First-principles data

According to DFT (LDA), 3C-silicon carbide has a calculated density of 3.268 g/cm³, an average distance from each atom to its closest neighbor of 1.877 angstrom, a unit-cell edge length a of 4.335 angstrom and a shortest distance between silicon and a neighbouring atom of 1.877 angstrom. In experiments on it, the density is 3.21 g/cm³ (3C) and a = 4.36 Å (3C, 300 K).

According to DFT (PBEsol), ordered Mg0.75Cd0.25O [Pm-3m, #221] has a calculated density of 4.875 g/cm³, an average distance from each atom to its closest neighbor of 2.198 angstrom, a unit-cell edge length a of 4.395 angstrom and an avg. NN distance at the Mg site (6 neighbors) of 2.198 angstrom.

At the DFT (PBE) level, TaNiSi4 [R-3m, #166] shows a calculated density of 6.479 g/cm³, an average distance from each atom to its closest neighbor of 2.373 angstrom, a unit-cell edge length a of 3.700 angstrom, a cell parameter along the c axis of 22.82 angstrom and an avg. NN distance at the Ta site (8 neighbors) of 2.658 angstrom.

According to DFT (PBE), bismuth-II has a calculated density of 10.19 g/cm³, an average distance from each atom to its closest neighbor of 3.212 angstrom, a unit-cell edge length a of 7.073 angstrom, a b lattice parameter of 6.176 angstrom, a cell parameter along the c axis of 3.397 angstrom and an angle β between the conventional lattice vectors a and c of 113.3 °. Measurements on Bi (rhombohedral, R-3m) find a density of 9.8 g/cm³ (298 K).

According to DFT (PBEsol), ordered In0.75Al0.25N [P3m1, #156] has a calculated density of 6.243 g/cm³, an average distance from each atom to its closest neighbor of 2.051 angstrom, a unit-cell edge length a of 3.425 angstrom, a cell parameter along the c axis of 11.19 angstrom and an avg. NN distance at the In site (4 neighbors) of 2.134 angstrom.

According to DFT (PBE), BaSc2ZrO6 [R32, #155] has a calculated density of 5.048 g/cm³, an average distance from each atom to its closest neighbor of 2.075 angstrom, a unit-cell edge length a of 5.744 angstrom, a cell parameter along the c axis of 14.31 angstrom and an avg. NN distance at the Zr site (3 neighbors) of 2.009 angstrom.

At the DFT (PBE) level, TiGe2O6 [C222, #21] shows a calculated density of 2.946 g/cm³, an average distance from each atom to its closest neighbor of 1.761 angstrom, a unit-cell edge length a of 5.454 angstrom, a b lattice parameter of 9.810 angstrom and a cell parameter along the c axis of 6.091 angstrom.

According to DFT (PBE), Sr2SnNbO6 [P4/mmm, #123] has a calculated density of 5.771 g/cm³, an average distance from each atom to its closest neighbor of 2.207 angstrom, a unit-cell edge length a of 4.106 angstrom, a cell parameter along the c axis of 8.242 angstrom and an avg. NN distance at the Sn site (6 neighbors) of 2.076 angstrom.

At the DFT (PBEsol) level, FePtB2 [Imma, #74] shows a calculated density of 12.36 g/cm³, an average distance from each atom to its closest neighbor of 2.001 angstrom, a unit-cell edge length a of 3.058 angstrom, a b lattice parameter of 3.205 angstrom, a cell parameter along the c axis of 14.94 angstrom and an avg. NN distance at the Pt site (7 neighbors) of 2.301 angstrom.

According to DFT (PBEsol), HfW4C5 [R-3m, #166] has a calculated density of 15.29 g/cm³, an average distance from each atom to its closest neighbor of 2.176 angstrom, a unit-cell edge length a of 3.107 angstrom, a cell parameter along the c axis of 37.98 angstrom and an avg. NN distance at the W site (6 neighbors) of 2.179 angstrom.

According to DFT (PBE), cubic calcium zirconate (started as Cmmm) has a calculated density of 4.202 g/cm³, an average distance from each atom to its closest neighbor of 2.240 angstrom, a unit-cell edge length a of 4.138 angstrom and a shortest distance between zirconium and a neighbouring atom of 2.069 angstrom. Experimentally, it has a = 4.02 Å (diffraction). Experimentally, CaZrO3 (perovskite type, Pnma) has a density of 4.621 g/cm³ (X-ray cell volume).

At the DFT (PBE) level, Hf2Si2PBr [P4mm, #99] shows a calculated density of 8.017 g/cm³, an average distance from each atom to its closest neighbor of 2.663 angstrom, a unit-cell edge length a of 3.577 angstrom, a cell parameter along the c axis of 8.483 angstrom and an avg. NN distance at the Br site (5 neighbors) of 2.848 angstrom.

At the DFT (PBE) level, Ca2FeH6 (calcium iron hydride) [Fm-3m, #225] shows a calculated density of 2.718 g/cm³, an average distance from each atom to its closest neighbor of 1.803 angstrom, a unit-cell edge length a of 7.028 angstrom and an avg. NN distance at the Ca site (12 neighbors) of 2.489 angstrom.

According to DFT (PBE), MgZnTi2O6 [R3, #146] has a calculated density of 4.423 g/cm³, an average distance from each atom to its closest neighbor of 1.899 angstrom, a unit-cell edge length a of 5.127 angstrom, a cell parameter along the c axis of 13.92 angstrom and an avg. NN distance at the Ti site (6 neighbors) of 2.014 angstrom.

According to rVV10, HfMo3Te8 [Pm, #6] has a calculated density of 7.576 g/cm³, an average distance from each atom to its closest neighbor of 2.801 angstrom, a unit-cell edge length a of 6.624 angstrom, a b lattice parameter of 3.583 angstrom, a cell parameter along the c axis of 13.76 angstrom and an angle β between the conventional lattice vectors a and c of 93.58 °.

According to DFT (PBEsol), RuCo2Ni3Si3 [Amm2, #38] has a calculated density of 7.914 g/cm³, an average distance from each atom to its closest neighbor of 2.248 angstrom, a unit-cell edge length a of 3.534 angstrom, a b lattice parameter of 9.883 angstrom, a cell parameter along the c axis of 5.758 angstrom and an avg. NN distance at the Co site (15 neighbors) of 2.684 angstrom.

At the DFT (PBEsol) level, SC16 aluminum arsenide shows a calculated density of 4.039 g/cm³, an average distance from each atom to its closest neighbor of 2.428 angstrom, a unit-cell edge length a of 6.946 angstrom and an avg. NN distance at the Al site (4 neighbors) of 2.485 angstrom. In experiments on AlAs (zincblende, F-43m), the density is 3.76 g/cm³.

At the DFT (PBE) level, Pt3Cu5 [P2/m, #10] shows a calculated density of 13.98 g/cm³, an average distance from each atom to its closest neighbor of 2.608 angstrom, a unit-cell edge length a of 4.502 angstrom, a b lattice parameter of 2.753 angstrom, a cell parameter along the c axis of 8.899 angstrom and an angle β between the conventional lattice vectors a and c of 103.5 °.

At the rev-vdW-DF2 level, ordered WS1.5Se0.5 [P3m1, #156] shows a calculated density of 8.214 g/cm³, an average distance from each atom to its closest neighbor of 2.451 angstrom, a unit-cell edge length a of 3.208 angstrom, a cell parameter along the c axis of 12.31 angstrom and an avg. NN distance at the W site (6 neighbors) of 2.464 angstrom.

According to DFT (LDA), RbW2O6 [Fd-3m, #227] (-0.8% biaxial strain in the (001) plane) has a calculated density of 6.867 g/cm³, an average distance from each atom to its closest neighbor of 2.052 angstrom, a shortest O–X distance (X in the first shell) of 1.907 angstrom, a longest O–X distance (X = first-shell neighbor) of 1.915 angstrom and an out-of-plane strain normal to (001) of 0.584 %.

At the DFT (PBEsol) level, PdSi4 [Ccce, #68] shows a calculated density of 4.838 g/cm³, an average distance from each atom to its closest neighbor of 2.439 angstrom, a unit-cell edge length a of 5.594 angstrom, a b lattice parameter of 9.623 angstrom, a cell parameter along the c axis of 5.580 angstrom and an avg. NN distance at the Pd site (8 neighbors) of 2.482 angstrom.

At the DFT (PBE) level, ordered HfS1.5Te0.5 [Ima2, #46] shows a calculated density of 6.343 g/cm³, an average distance from each atom to its closest neighbor of 2.611 angstrom, a unit-cell edge length a of 7.698 angstrom, a b lattice parameter of 10.63 angstrom, a cell parameter along the c axis of 7.435 angstrom and an avg. NN distance at the Hf site (6 neighbors) of 2.648 angstrom.

At the DFT (PBE) level, Ba2TiTaO6 [P4/mmm, #123] shows a calculated density of 7.332 g/cm³, an average distance from each atom to its closest neighbor of 2.185 angstrom, a unit-cell edge length a of 4.075 angstrom, a cell parameter along the c axis of 8.176 angstrom and an avg. NN distance at the Ti site (6 neighbors) of 2.049 angstrom.

At the DFT (PBEsol) level, WSiO4 [P4/mmm, #123] (at 5 GPa) shows a calculated density of 8.766 g/cm³, an average distance from each atom to its closest neighbor of 2.016 angstrom and an avg. NN distance at the W site (4 neighbors) of 2.077 angstrom.